Computed values

| Crystal | Space group | Case | observed | Functional | Remark | Result |
|---|---|---|---|---|---|---|
| CaZnHgF6 | Imm2 | - | - | SevenNet-l3i5 (machine-learned potential) | without LO-TO splitting | highest phonon wavenumber at q = 0 (without LO–TO splitting) 382 cm⁻¹ |
| Y2NO | R-3m | - | - | PBEsol | - | c13 100.8 GPa; c33 285.4 GPa; c44 121.9 GPa; directionally averaged bare plasma frequency 5.944 eV; in-plane Drude plasma frequency 6.095 eV; Drude ħω_p (c-axis component) 5.632 eV |
| TiIrCu2 | P4/mmm | - | - | HSE06 | doubtful: it includes the strain energy of another functional's geometry | E_f -0.3 eV/atom |
| cubic K2HgTe | Fm-3m | - | - | HSE06 | - | lattice constant a 8.378 angstrom; theoretical density 4.590 g/cm^3; nearest-neighbor distance averaged over all atoms 3.628 angstrom |
| rhombohedral Ta2AlC | R3m | - | - | r²SCAN | - | lowest optical phonon frequency at Γ (imaginary shown as negative) 133.4 cm⁻¹ |
| Pt2SSe | P-4m2 | - | - | LDA | - | theoretical smallest direct gap 0.207 eV |
| monoclinic BaSrBi2S5 | Cm | - | - | PBEsol | - | theoretical bandgap energy 1.4 eV |
| hexagonal MnPd5 | P-62m | +6.75% [1-100]/[11-20] shear strain | - | LDA | not the ground state | magnetic moment 0.8 μB/atom |
| orthorhombic NaTaO3 (sodium tantalum oxide) | Cmmm | - | NaTaO3 (orthorhombic perovskite, Pnma): formation enthalpy -1378 kJ/mol (powder, 298 K, oxide melt solution calorimetry with thermochemical cycle) | LDA | doubtful: it includes the strain energy of another functional's geometry | E_f -2.9 eV/atom |
| monoclinic CaFeOS | P2_1 | under biaxial strain of -1.2% in the (100) plane | - | HISS | - | magnetic moment 0.0 μB/atom |
| tetragonal MgPt2In | I4/mmm | under biaxial strain of +1.5% in the (001) plane | - | LAK | - | density of states within about 0.2 eV of the Fermi energy 0.326 states/eV per atom; average v_F 8.256 10⁵ m/s |
| tetragonal V8Se3S | I4mm | - | - | vdW-DF3-opt1 | - | density of states within about 0.4 eV of the Fermi energy 0.782 states/eV per atom; excess enthalpy over a mechanical mixture of P4/nmm V2S and P4/nmm V2Se 0.457 meV per atom |
| orthorhombic GeSi9C2 | Pmm2 | - | - | PET-MAD-S 1.6 (machine-learned potential) | - | lowest optical phonon frequency at Γ (imaginary shown as negative) 87.53 cm⁻¹ |
| trigonal In3Al3N2As4 | P3m1 | - | - | N12 | - | density of states within about 0.4 eV of the Fermi energy 0.066 states/eV per atom |
| tetragonal Zr2Si (dizirconium silicide) | I4/mcm | - | band gap 0 eV (tetragonal, metallic, no gap) | HSE06 | - | theoretical bandgap energy 0.0 eV |
| rhombohedral NiO (nickel monoxide) | R-3m | - | band gap 4.0 eV (powder, O K-edge x-ray emission and absorption) | LDA (VWN) | - | theoretical bandgap energy 0.4 eV |
| tetragonal HgZnSn2Sb4 | I-4 | +1.5% [110]/[001] shear strain | - | PET-OMat-S (machine-learned potential) | - | lowest optical phonon frequency at Γ (imaginary shown as negative) 30.88 cm⁻¹ |
| AlGaSnI6 | R3 | - | - | PBE0 | - | theoretical bandgap energy 3.6 eV |
| trigonal ReFePd | P3m1 | - | - | r²SCAN | not the ground state; doubtful | lowest optical phonon frequency at Γ (imaginary shown as negative) 78.30 cm⁻¹ |
| cubic Hf2MoFe | Fm-3m | - | - | HSE06 | - | theoretical bandgap energy 0.0 eV |
| rhombohedral KAuCl2 | R-3m | - | - | HSE06 | - | average volume per atom 39 A^3/atom |
| orthorhombic Mg2Pd2Al | Immm | - | - | HSEsol | - | average volume per atom 17 A^3/atom |
| TiSiO4 | F-43m | - | - | PBEsol | - | bulk modulus B_0 117 GPa |
| trigonal W2S3Te | P3m1 | -2% uniaxial deformation along [11-20] | - | vdW-DF2 | - | E_strained − E_unstrained 4.478 meV per atom; axial stress under uniaxial loading (tensile positive) -3.325 GPa |